Calculated properties

Crystal & Space group & System & experiment & Method & Remark & Result \\
\hline
FeCdSn$_2$SbAs$_3$ & Cm & - & - & r²SCAN+rVV10 & not the ground state & net magnetic moment 0.49 μB/atom \\
MgVO3 & Cmcm & -3% uniaxial strain along [001] & - & HISS & - & net magnetic moment 0.20 μB/atom \\
LaAgCdSb$_2$ & P3m1 & applied [11$\bar{2}$0]–[1$\bar{1}$00] shear of +4.5% & - & PBEsol & without LO-TO splitting & highest zone-center phonon frequency 149 cm-1 \\
PtS$_2$ & R$\bar{3}$m & -3.6% (0001) biaxial strain, out-of-plane dimension fixed & - & GW (G0W0@PBE) & - & calculated smallest direct gap 1.341 eV \\
Au2InSn2Sb & P-4m2 & - & - & HSE06 & - & density of states within about 0.4 eV of the Fermi level 0.362 states/eV per atom \\
Mn$_2$As & P4/nmm & +1% uniaxial strain parallel to [100] & unstrained Mn2As (P4/nmm): volume 14.86 Å³/atom (diffraction) & PBEsol & - & volume 13.1 Å³/atom \\
Li$_3$PSe$_4$ & Pmn2$_1$ & - & - & evGW0@r²SCAN & - & calculated smallest direct gap 3.869 eV \\
Rb2PI5 & I4mm & - & - & HISS & - & bulk modulus 9 GPa \\
Cd2MgZn3Se6 & P1 & - & - & r2SCAN & - & mean electron effective mass 0.13 m_e \\
BeTe & Fm$\bar{3}$m & - & - & GFN1-xTB (tight binding) & - & volume 17.4 Å³/atom \\
In7P4Sb3 & R3m & - & - & PET-OMAD-S (machine-learned potential) & - & formation energy -0.10 eV/atom \\
BaAu$_2$Si$_2$ & I4/mmm & - & - & PET-MAD-S 1.6 (machine-learned potential) & - & formation energy -0.48 eV/atom \\